## tetragonal Sr₃PbS₄ [P4/mmm, no. 123], at the lattice parameters of BaSr₃S₄
HSE06 results
computed lowest direct bandgap: 2.088 eV

## tetragonal ZrKCs₂OH₅ [I4mm, no. 107], ε_[100] = +1%, uniaxial
HSE06 results
computed lowest direct bandgap: 3.755 eV

## monoclinic Mg₃RbKGeP₄ [P2, no. 3], [001] axis strained by +2.4%, remaining dimensions unchanged
RS-DDH results
computed lowest direct bandgap: 2.257 eV

## monoclinic YNbO₄ (yttrium niobate) [P2/c, no. 13], at the lattice parameters of InNbO₄
HSE06 results
computed lowest direct bandgap: 5.222 eV
experimental value: unstrained YNbO4 (monoclinic fergusonite, C2/c): band gap = 4.56 eV (powder, 300 K, diffuse reflectance)

## triclinic AlAg₂AsS₄ [P1, no. 1], under biaxial strain of +2.4% in the (001) plane, other dimensions fixed
HISS results
remark: doubtful: the cells may differ in a second way, such as a distortion that only some of them made, so their differences needn't come from the stated change
computed lowest direct bandgap: 3.289 eV
strain energy: 0.649 meV/atom
mean biaxial stress (tension positive): 0.479 GPa

## rocksalt barium oxide [Fm3̄m, no. 225], biaxial ε∥ = -0.5%, (001) plane
HSE06 results
computed lowest direct bandgap: 3.229 eV
experimental value: unstrained BaO (NaCl type, Fm-3m): smallest direct gap = 3.98 eV (single crystal, 2 K, direct gap at X point)

## rhombohedral Pb₃HgSe₃Te [R3m, no. 160]
mBJ results
computed lowest direct bandgap: 1.424 eV

## rhombohedral WSSe [R3m, no. 160], at a pressure of 2 GPa
LMBJ results
computed lowest direct bandgap: 1.854 eV
experimental value: WSSe (alloy, P63/mmc): optical gap = 1.77 eV (1 layer, micro-photoluminescence peak)

## tetragonal VTlCs₂Se₄ [I4̄2m, no. 121], at a pressure of 1 GPa
DD-r2SCANH results
computed lowest direct bandgap: 2.872 eV

## orthorhombic indium monosulfide
GLLB-SC results
computed lowest direct bandgap: 2.356 eV
experimental value: smallest direct gap = 2.58 eV (orthorhombic, single crystal, 10 K, optical absorption)

## orthorhombic ordered Hg₀.₂Zn₀.₈Te [Imm2, no. 44]
HSE06 results
computed lowest direct bandgap: 1.597 eV

## tetragonal AgLi₂NaI₄ [I4̄2m, no. 121]
DD-RSH-CAM results
computed lowest direct bandgap: 5.644 eV

## RbBiIn2I6 [R3]
HSE06 results
computed lowest direct bandgap: 2.624 eV
VRH shear modulus G: 1.88 GPa
Hill-averaged Young's modulus: 5.31 GPa
C11: 12.03 GPa
C12: 9.96 GPa
C13: 8.03 GPa

## orthorhombic MgAuCsTe₂ [Cmme, no. 67], biaxial ε∥ = -1.5%, (010) plane
HSE06 results
computed lowest direct bandgap: 3.095 eV
strain energy: 1.362 meV/atom
mean biaxial stress (tension positive): -0.403 GPa

## monoclinic Bi₂RbCsS₄ [C2, no. 5]
r2SCAN results
computed lowest direct bandgap: 2.229 eV

## NaAg2InCl6 [R3]
GW (G0W0@r2SCAN) results
computed lowest direct bandgap: 4.061 eV

## monoclinic N₂S₃O [Cc, no. 9]
HISS+SOC results
computed lowest direct bandgap: 3.427 eV

## rhombohedral SnPb₃STe₃ [R3m, no. 160], ε_[0001] = +2%, uniaxial
AM05 results
computed lowest direct bandgap: 0.435 eV

## orthorhombic GaTaO₄ (gallium tantalate) [Cmmm, no. 65], ε_[100] = +2%, uniaxial
rSCAN results
computed lowest direct bandgap: 2.391 eV

## orthorhombic CsH₂I [Pmmn, no. 59], biaxial ε∥ = +1.6%, (001) plane
GW (G0W0@LDA) results
computed lowest direct bandgap: 6.583 eV

## rhombohedral ordered Ga₀.₂₅Al₀.₇₅N [R3m, no. 160], biaxial ε∥ = -1%, (0001) plane
RS-DDH results
computed lowest direct bandgap: 5.042 eV
experimental value: Ga0.25Al0.75N (alloy, P63mc): band gap = 5.2 eV (film, doped, 295 K, photoluminescence)

## Mg3BN3 [P63/m]
DD-RSH-CAM results
computed lowest direct bandgap: 4.422 eV

## orthorhombic RbCN [Pmmn, no. 59], at the lattice parameters of KCN
vdW-DF-cx results
computed lowest direct bandgap: 5.134 eV

## trigonal Bi₄P₂Se₃ [P3̄m1, no. 164]
HSE06+D3 results
computed lowest direct bandgap: 0.722 eV